DFT results

Q: What does revPBE give for CoCu2 (space group P-3m1, #164) (remark: without LO-TO splitting)?
A: The highest zone-center phonon frequency is 222 cm⁻¹.

Task: estimate the AM05 result for the (11-20) facet of LiVO2 (space group R-3m, #166) (film thickness 6.9 Å).
Answer: calculated band gap 0.00 eV

Task: estimate the MACE-MPA-0 (machine-learned potential) result for the (110) facet of chalcopyrite copper indium selenide (film thickness 6.2 Å).
Answer: surface energy 0.33 J/m²

Q: What does HSE06@PBE give for the (010) facet of Ga4PAsSb2 (space group Cm, #8) (film thickness 4.1 Å)?
A: The ionization potential is 5.39 eV.

Task: estimate the r2SCAN+D3(BJ) result for a two-dimensional (2D) nanosheet of TlGaSeTe (space group R3m, #160) (3-layer) (remark: doubtful).
Answer: electron affinity 3.79 eV

Q: What does LDA give for the (010) surface of CoCuAl2 (space group Cmmm) (9.8 Å film)?
A: The work function is 4.74 eV.

Q: What does PBEsol give for the (100) surface of In5P3Bi2 (space group I-4m2) (4.4 Å film)?
A: The surface energy is 0.39 J/m².

Task: estimate the PBE result for columbium carbide (NbC) (space group P63/mmc, #194).
Answer: volume 13.2 Å³ per atom
As measured, NbC (Fm-3m) has a volume of 11.16 Å³/atom (diffraction).

Q: What does SevenNet-0+D3(BJ) (machine-learned potential) give for TlGaSSe (space group P3m1) (remark: without LO-TO splitting)?
A: The highest zone-center phonon frequency is 251 cm⁻¹.

Task: estimate the optB86b-vdW result for the (110) surface of rock-salt ScS (space group Fm-3m) (7.3 Å film).
Answer: work function 3.35 eV

Q: What does r2SCAN give for the (001) facet of rock-salt silver monochloride (space group Fm-3m, #225) (film thickness 16.6 Å)?
A: The mean distance to the nearest neighbour is 2.750 Å, the distance between the film's outermost nuclei is 14.02 Å and the shortest distance between two atoms is 2.713 Å.

Task: estimate the r2SCAN result for substitutional Sb on the S site in chalcopyrite lithium indium disulfide (25% Sb-doped).
Answer: lattice constant a 5.904 Å, lattice constant c 11.51 Å, mean distance from the doped site to its 4 nearest neighbours 2.811 Å and change in volume per atom 9.799 %

Task: estimate the r2SCAN result for a neutral Pt vacancy (next to 2 Pt, 5 Si and 3 V) in VPt2Si3 (space group Pmc21, #26) (24-atom simulation cell, with respect to the elemental phases) (remark: doubtful: it includes the strain energy of another functional's geometry).
Answer: formation energy 2.69 eV

Task: estimate the MACE-MPA-0+D3(BJ) (machine-learned potential) result for a neutral Cl vacancy (next to 2 Ti) in HfTiN2Cl2 (space group Pmm2, #25) (24-atom simulation cell, with respect to the elemental phases).
Answer: formation energy 2.85 eV

Q: What does PBEsol give for Pt5TlSi (space group P4/mmm, #123) (biaxially strained by +2.25% in the ordered crystal's own (001) plane) (remark: doubtful)?
A: The density of states within about 0.4 eV of the Fermi level is 0.463 states/eV per atom.

Q: What does PBEsol+D3 give for the (001) facet of CdSe2O5 (space group C2/c, #15) (film thickness 5.2 Å)?
A: The ionization potential is 6.54 eV.

Q: What does PBE give for the (001) facet of Sc2AlN3 (space group Immm, #71) (film thickness 4.6 Å)?
A: The surface energy is 2.94 J/m².

Task: estimate the PBEsol result for ScNi2Al3 (space group P-3m1).
Answer: volume 14.3 Å³ per atom

Task: estimate the PBEsol result for Fe2P-type Pt2Ge.
Answer: volume 15.1 Å³ per atom

Task: estimate the PBE result for the (10-11) facet of Au4Ag (space group R-3m, #166) (film thickness 7.6 Å).
Answer: work function 4.99 eV

Q: What does PBEsol give for the (11-20) surface of 2H-CuAlO2 (space group P63/mmc) (5.7 Å film)?
A: The calculated smallest direct gap is 1.580 eV.

Task: estimate the AM05 result for neutral Nb on the Al site in Nb2CuAl (space group Pmmm, #47) (32-atom simulation cell, with respect to the elemental phases) (remark: doubtful: it includes the strain energy of another functional's geometry).
Answer: formation energy 1.16 eV

Q: What does LDA give for P substituting for Te (site 4 of 5) in Pb4Zn2SeTe5 (space group Pm) (10% P)?
A: The calculated gap between filled and empty levels is 0.000 eV.

Task: estimate the PBE+rVV10L result for the (001) facet of B20 cobalt monogermanide (space group P213, #198) (film thickness 7.0 Å).
Answer: calculated band gap 0.00 eV
Measurements on bulk CoGe (P213) find a band gap of 0 eV (metallic, no gap).